{"compound": "BaCaNH", "space_group": "P63mc", "system": "+2.4% uniaxial strain along [0001]", "method": "DFT-r2SCAN", "calculated band gap [eV]": 2.04}
{"compound": "triclinic InAl4AsPSb3", "space_group": "P1, no. 1", "system": "ordering with P1 symmetry, 60% of pairs unlike", "method": "DFT-HSE06", "calculated band gap [eV]": 1.40}
{"compound": "orthorhombic Zr2NbNi4Si4", "space_group": "Imm2, no. 44", "method": "DFT-PBEsol", "calculated band gap [eV]": 0.00}
{"compound": "Na2O", "space_group": "R-3m", "method": "DFT-HSE06", "calculated band gap [eV]": 2.23}
{"compound": "tetragonal Cu2HgSnS4", "space_group": "I-42m, no. 121", "system": "pressure: 8 GPa", "method": "evGW@r2SCAN", "calculated band gap [eV]": 0.26, "lab value": "Cu2HgSnS4 (I-42m) at ambient pressure: band gap 0.83 eV (powder, UV/Vis/NIR diffuse reflectance)"}
{"compound": "Cs3Cl2Br", "space_group": "P-6m2", "system": "+1.6% uniaxial strain along [0001], other dimensions held", "method": "DFT-PBEsol", "calculated band gap [eV]": 4.38}
{"compound": "triclinic RbKC2", "space_group": "P-1, no. 2", "method": "HSEsol", "calculated band gap [eV]": 4.71}
{"compound": "CoPtSe4", "space_group": "C2/m", "method": "HSEsol", "calculated band gap [eV]": 0.00}
{"compound": "monoclinic Pt2AgNiSi4", "space_group": "Pm, no. 6", "system": "(001) biaxial strain, ε = +3%", "method": "DFT-PBEsol", "calculated band gap [eV]": 0.00}
{"compound": "ferroelectric orthorhombic zirconia", "system": "+3% (010) biaxial strain, out-of-plane dimension fixed", "method": "DFT-HSE06", "calculated band gap [eV]": 5.70, "lab value": "unstrained ZrO2 (phase not stated): band gap 5.8 eV (indirect)"}
{"compound": "tetragonal MgCd3S4", "space_group": "I-42m, no. 121", "method": "mBJ", "calculated band gap [eV]": 3.08}
{"compound": "triclinic C2H7N3O2", "space_group": "P-1, no. 2", "system": "(010) biaxial strain, ε = -1.2%", "method": "rVV10", "calculated band gap [eV]": 3.41}